NH4VO(PO4)·H2O (P21): calculated and measured properties

Volume. Calculations give 9.01 Å³/atom with r2SCAN+U+rVV10. Measurements give 9.38 Å³/atom (298 K, diffraction).